{"formula": "zinc-blende GaSb", "sg": "F-43m", "xc": "PBEsol+D3", "Voigt–Reuss–Hill shear modulus [GPa]": 30.67, "E_VRH [GPa]": 76.73, "elastic constant C11 [GPa]": 79.86, "elastic constant C12 [GPa]": 37.04, "elastic constant C44 [GPa]": 39.03, "Poisson's ratio ν_H in the Hill approximation": 0.251, "experimental value": "shear modulus = 34.2 GPa (isotropic average of measured elastic constants), Young's modulus = 76 GPa (cubic, 298 K), C11 = 88.5 GPa (single crystal, 298 K, adiabatic), C12 = 40.4 GPa (ZnS type, single crystal, adiabatic), C44 = 43.16 GPa (298 K, ultrasonic wave velocities), Poisson's ratio = 0.248 (isotropic average of measured elastic constants)"}
{"formula": "BaCaTi2O6", "sg": "I-42m", "xc": "MACE-MPA-0 (machine-learned potential)", "volume per atom [Å³ per atom]": 12.4}
{"formula": "Pb2SnTiO6", "sg": "P4mm, tetragonal", "xc": "PBE0", "calculated smallest direct gap [eV]": 4.057}
{"formula": "TaMoCo6", "sg": "P4/mmm", "xc": "SevenNet-0 (machine-learned potential)", "frequency of the lowest Γ-point optical mode (negative values denote imaginary frequencies) [1/cm]": 89.66}
{"formula": "ordered AlSe0.75S0.25", "sg": "P3m1, trigonal", "case": "under biaxial strain of +3% in the (0001) plane", "xc": "LDA", "hole effective mass (harmonic mean over directions) [m_e]": 0.388}
{"formula": "La2ScTl9", "sg": "P-3m1, trigonal", "xc": "PET-OMAD-S (machine-learned potential)", "enthalpy of formation [eV/atom]": -0.27}
{"formula": "Sn2SeH2", "sg": "C2/m, monoclinic", "xc": "rev-vdW-DF2", "hole effective mass (harmonic mean over directions) [m_e]": 0.282, "Voigt–Reuss–Hill shear modulus [GPa]": 9.83, "E_VRH [GPa]": 24.47, "Poisson's ratio ν_H in the Hill approximation": 0.245}
{"formula": "Nb3ZrN4", "sg": "C2/m, monoclinic", "case": "using the Hf3ZrN4 cell parameters", "xc": "GGA-PBEsol", "density of states N(E) averaged over approximately E_F ± 0.2 eV [states/eV per atom]": 0.346}
{"formula": "Na4Ti3NiO8", "sg": "R-3m, rhombohedral", "xc": "PBE+U", "magnetic moment [μB per atom]": 0.25}
{"formula": "Cd3Zn3STe5", "sg": "Cm, monoclinic", "xc": "GGA-PBE", "calculated energy band gap [eV]": 0.70}
{"formula": "anti-NiAs-type NbN", "xc": "GGA-PBEsol", "a [Å]": 2.958, "c lattice constant [Å]": 5.504, "theoretical density [g/cm^3]": 8.516, "mean nearest-neighbour distance [Å]": 2.193, "smallest first-neighbour distance of niobium [Å]": 2.193, "maximum first-shell bond length around niobium [Å]": 2.193, "experimental value": "a = 2.968, c = 5.535 Å (δ', anti-NiAs type, nominal formula, NbNx); NbN (NaCl type, Fm-3m): density = 8.4 g/cm³"}
{"formula": "PbBiInTe4", "sg": "I-4m2, tetragonal", "xc": "GGA-PBEsol", "volume per atom [Å³ per atom]": 34.0}
{"formula": "AuLuSSe", "sg": "R3m, rhombohedral", "xc": "SevenNet-l3i5 (machine-learned potential)", "Voigt–Reuss–Hill shear modulus [GPa]": 7.35, "E_VRH [GPa]": 20.21, "elastic constant C11 [GPa]": 77.90, "elastic constant C12 [GPa]": 51.62, "elastic constant C13 [GPa]": 5.03, "elastic constant C33 [GPa]": 25.01}
{"formula": "CdMnS2", "sg": "Cm", "xc": "GGA-PBEsol", "effective mass of electrons [m_e]": 0.09}
{"formula": "CuPt-ordered Ga2PAs", "sg": "R3m", "case": "+2% biaxial strain in the (0001) plane, other dimensions held", "xc": "SCAN", "E_strained − E_unstrained [meV per atom]": 10.65, "average in-plane normal stress (+ tensile, − compressive) [GPa]": 3.780}
{"formula": "SnSi4Ge5", "sg": "I-4", "case": "+1.6% uniaxial strain along [001]", "xc": "LDA", "effective mass of electrons [m_e]": 0.26}
{"formula": "YTaO4", "sg": "P-4m2, tetragonal", "xc": "MACE-MPA-0 (machine-learned potential)", "remark": "without LO-TO splitting", "highest optical phonon frequency at Γ [1/cm]": 655, "experimental value": "YTaO4 (C2/c): highest zone-centre phonon = 825 cm⁻¹ (powder, Raman at room temperature)"}
{"formula": "Hg2SbCl", "sg": "R3m, rhombohedral", "xc": "MACE-MPA-0 (machine-learned potential)", "volume per atom [Å³ per atom]": 35.6}
{"formula": "ordered InP0.25As0.75", "sg": "Pmm2, orthorhombic", "case": "under biaxial strain of +1.2% in the (001) plane", "xc": "PET-MAD-S 1.6 (machine-learned potential)", "volume per atom [Å³ per atom]": 28.0}
{"formula": "A15 Nb3Sn", "xc": "PW91", "density of states N(E) averaged over approximately E_F ± 0.2 eV [states/eV per atom]": 1.447}
{"formula": "Sn4CGe3", "sg": "Amm2, orthorhombic", "xc": "GGA-PBEsol", "density of states N(E) averaged over approximately E_F ± 0.2 eV [states/eV per atom]": 0.179}
{"formula": "TiMnGa2", "sg": "Cmmm, orthorhombic", "case": "+2.25% equibiaxial strain in (001), other strain components zero", "xc": "SevenNet-l3i5 (machine-learned potential)", "E_strained − E_unstrained [meV per atom]": 8.169, "average in-plane normal stress (+ tensile, − compressive) [GPa]": 3.721}
{"formula": "PbSi5Ge6", "sg": "Cm, monoclinic", "xc": "SevenNet-l3i5 (machine-learned potential)", "remark": "without LO-TO splitting", "highest optical phonon frequency at Γ [1/cm]": 352}
{"formula": "Gd2Fe15Al2", "sg": "R-3m, rhombohedral", "xc": "PBE+U", "enthalpy of formation [eV/atom]": -0.08}
{"formula": "NiCu2Zn", "sg": "P4/mmm, tetragonal", "xc": "r²SCAN", "density of states N(E) averaged over approximately E_F ± 0.2 eV [states/eV per atom]": 0.269, "average band velocity magnitude at E_F [10⁵ m/s]": 6.575}
{"formula": "CdZnSSe", "sg": "P3m1", "case": "at 4 GPa", "xc": "GGA-PBEsol", "volumetric change [%]": -5.672}
{"formula": "B6N5P", "sg": "Cm, monoclinic", "case": "under biaxial strain of +0.8% in the (001) plane", "xc": "r2SCAN+rVV10", "remark": "doubtful", "density of states N(E) averaged over approximately E_F ± 0.4 eV [states/eV per atom]": 0.089}
{"formula": "Ta2WMoS8", "sg": "Pmm2, orthorhombic", "case": "-3% equibiaxial strain in (010), other strain components zero", "xc": "r2SCAN+D3(BJ)", "mean nearest-neighbour distance [Å]": 2.402, "smallest first-neighbour distance of sulfur [Å]": 2.396, "maximum first-shell bond length around sulfur [Å]": 2.437}
{"formula": "CsO3Cl", "sg": "R3m, rhombohedral", "case": "under biaxial strain of +0.75% in the (11-20) plane", "xc": "GGA-PBE", "a [Å]": 6.511, "c lattice constant [Å]": 8.950, "theoretical density [g/cm^3]": 3.302, "mean nearest-neighbour distance [Å]": 1.868, "smallest first-neighbour distance of chlorine [Å]": 1.510, "maximum first-shell bond length around chlorine [Å]": 1.511, "experimental value": "unstrained CsO3Cl (R3m): a = 6.424, c = 8.254 Å, density = 3.57 g/cm³"}
{"formula": "AgInCl4", "sg": "C2/m, monoclinic", "case": "under biaxial strain of -0.75% in the (100) plane", "xc": "PET-OMAD-S+D3(BJ) (machine-learned potential)", "remark": "without LO-TO splitting", "highest optical phonon frequency at Γ [1/cm]": 296}
{"formula": "In4GaAlAs6", "sg": "Cm, monoclinic", "case": "under 2 GPa pressure", "xc": "r²SCAN", "maximum first-shell bond length around indium [Å]": 2.609, "volumetric change [%]": -2.930}
{"formula": "MnCoNi", "sg": "P3m1", "case": "-3% biaxial strain in the (0001) plane", "xc": "GGA-PBEsol", "calculated energy band gap [eV]": 0.00}